According to optB88-vdW, InPdRuMg [F-43m] (-2.4% biaxial strain in the (111) plane) has a density of states within about 0.2 eV of the Fermi level of 0.441 states/eV per atom, a mean Fermi velocity of 5.291 10⁵ m/s, an energy relative to the unstrained cell of 16.02 meV/atom and a mean in-plane stress, positive in tension of -6.699 GPa.

At the optB86b-vdW level, Ba2IrBiO6 [P-1] shows a density of states within about 0.2 eV of the Fermi level of 0.474 states/eV per atom, a spin polarisation near the Fermi level of -70.69 % and a largest spin moment on one atom of 1.093 μB.

According to HSE06, BiK₃Se₄ [Cmmm] (remark: doubtful) has a density of states within about 0.2 eV of the Fermi level of 0.340 states/eV per atom.

According to PBEsol, ZnRh2NiC [P4/mmm] has a density of states within about 0.2 eV of the Fermi level of 0.261 states/eV per atom, a shear modulus (Hill average) of 100.2 GPa, a Young's modulus (Hill average) of 263.8 GPa, an elastic constant C11 of 452.9 GPa, an elastic constant C12 of 152.3 GPa and an elastic constant C13 of 139.8 GPa.

According to vdW-DF2, Ga₂AuMgBa [Imm2] has a density of states within about 0.2 eV of the Fermi level of 0.549 states/eV per atom.

At the TM level, RhCaP [I4₁md] shows a density of states within about 0.2 eV of the Fermi level of 0.458 states/eV per atom.

According to rMS-RPBEl, ScLa₄ [R-3m] has a density of states within about 0.2 eV of the Fermi level of 1.582 states/eV per atom.

According to PBEsol+SOC, CoIrMnSi [F-43m] (at 12 GPa) has a density of states within about 0.2 eV of the Fermi level of 0.298 states/eV per atom, a largest spin moment on one atom of 3.206 μB and a largest orbital moment on one atom, in size of 0.052 μB.

According to MVS, ordered Hf₃Te₀.₅Se₁.₅ [Amm2] (+1.5% biaxial strain in the (001) plane) has a density of states within about 0.2 eV of the Fermi level of 0.306 states/eV per atom.

At the HSE06 level, AgSrBa₂ [P4mm] (on the lattice of Ba2SrZn) shows a density of states within about 0.2 eV of the Fermi level of 1.003 states/eV per atom and a mean Fermi velocity of 2.802 10⁵ m/s.

According to r2SCAN+rVV10, GaCaP [P4/nmm] has a density of states within about 0.2 eV of the Fermi level of 0.204 states/eV per atom.

At the HSE06 level, TaGeSi [Cmmm] shows a density of states within about 0.2 eV of the Fermi level of 0.246 states/eV per atom.

At the r2SCAN+D3(BJ)-ATM level, CuCaF₆ [R-3] (-1.6% biaxial strain in the (0001) plane) (remark: doubtful: the average over energy may be far from the value at the Fermi level itself, and can even change the other way) shows a density of states within about 0.2 eV of the Fermi level of 0.619 states/eV per atom.

According to PBEsol, AlGa₂La₄ [R-3m] has a density of states within about 0.2 eV of the Fermi level of 1.010 states/eV per atom, an elastic constant C11 of 63.60 GPa, an elastic constant C12 of 50.26 GPa, an elastic constant C13 of 23.76 GPa, an elastic constant C33 of 86.29 GPa and an elastic constant C44 of 9.38 GPa.

According to LDA, Hf2GaAl3 [R-3m] has a density of states within about 0.2 eV of the Fermi level of 0.356 states/eV per atom.

According to LDA, Mn₂SrAs₂ [P-3m1] (remark: not the ground state) has a density of states within about 0.2 eV of the Fermi level of 0.736 states/eV per atom, a spin polarisation near the Fermi level of 21.07 % and a largest spin moment on one atom of 1.834 μB. In the lab, Mn2SrAs2 (trigonal CaAl2Si2-type, P-3m1) shows an ordered moment of 3.6 μB (for Mn, neutron diffraction).

At the PBEsol level, RhRu₆Ti [Fm-3m] shows a density of states within about 0.2 eV of the Fermi level of 0.976 states/eV per atom, a shear modulus (Hill average) of 158.6 GPa, a Young's modulus (Hill average) of 405.4 GPa, an elastic constant C11 of 443.0 GPa, an elastic constant C12 of 235.8 GPa and an elastic constant C44 of 210.9 GPa.

According to r2SCAN, SnSc₃O [Pm-3m] has a density of states within about 0.2 eV of the Fermi level of 0.959 states/eV per atom, a shear modulus (Hill average) of 32.06 GPa, a Young's modulus (Hill average) of 87.49 GPa, an elastic constant C11 of 135.4 GPa, an elastic constant C12 of 93.87 GPa and an elastic constant C44 of 42.90 GPa.

At the HSE12 level, Sn₄CuPd₂ [R-3m] (+1.6% biaxial strain in the (10-10) plane, other dimensions held) shows a density of states within about 0.2 eV of the Fermi level of 0.280 states/eV per atom, an energy relative to the unstrained cell of 6.370 meV/atom and a mean in-plane stress, positive in tension of 2.936 GPa.

According to OFR2, Au₂Sb [Fm-3m] has a density of states within about 0.2 eV of the Fermi level of 0.345 states/eV per atom and a mean Fermi velocity of 8.609 10⁵ m/s.

At the WC level, Ti3WPd2 [Cmmm] (at 4.5 GPa) shows a density of states within about 0.2 eV of the Fermi level of 0.942 states/eV per atom.

At the TASK level, Al2NP [P-4m2] (remark: doubtful: the average over energy may be far from the value at the Fermi level itself, and can even change the other way) shows a density of states within about 0.2 eV of the Fermi level of 0.052 states/eV per atom.

According to AM05, PdIrO₂ [R-3m] has a density of states within about 0.2 eV of the Fermi level of 0.289 states/eV per atom and a mean Fermi velocity of 3.194 10⁵ m/s.

At the HISS level, GaZnZr₄ [I422] shows a density of states within about 0.2 eV of the Fermi level of 0.622 states/eV per atom.

At the PBEsol level, InPd₂Cu [Fm-3m] (on the lattice of HfPd2In) shows a density of states within about 0.2 eV of the Fermi level of 0.454 states/eV per atom and a mean Fermi velocity of 7.480 10⁵ m/s.

At the N12 level, Co₂La₂GeSi [P4mm] shows a density of states within about 0.2 eV of the Fermi level of 0.574 states/eV per atom, a spin polarisation near the Fermi level of 30.23 % and a largest spin moment on one atom of 0.392 μB.

According to PBEsol, ZnZr₄C₂Sb [P-6m2] has a density of states within about 0.2 eV of the Fermi level of 0.565 states/eV per atom, a shear modulus (Hill average) of 54.62 GPa, a Young's modulus (Hill average) of 143.5 GPa, an elastic constant C11 of 213.5 GPa, an elastic constant C12 of 104.3 GPa and an elastic constant C13 of 80.51 GPa.

According to PBEsol, ordered Sn₀.₅Ge₀.₅ [Pmm2] has a density of states within about 0.2 eV of the Fermi level of 0.095 states/eV per atom.

At the AM05 level, Cu₃Pt₂ [C2/m] shows a density of states within about 0.2 eV of the Fermi level of 0.546 states/eV per atom.

According to BEEF-vdW, Zn2ScPd3 [P4/mmm] (on the lattice of Mg2ScPd3) has a density of states within about 0.2 eV of the Fermi level of 0.465 states/eV per atom.

At the AM05 level, NbPt2Zn3 [P4/mmm] (on the lattice of NbNi2Zn3) shows a density of states within about 0.2 eV of the Fermi level of 0.276 states/eV per atom.

At the HSE06 level, SnCuHf [P6₃mc] (+1% uniaxial strain along [1-100]) shows a density of states within about 0.2 eV of the Fermi level of 0.227 states/eV per atom, an energy relative to the unstrained cell of 0.911 meV/atom and a uniaxial stress, positive in tension of 1.602 GPa.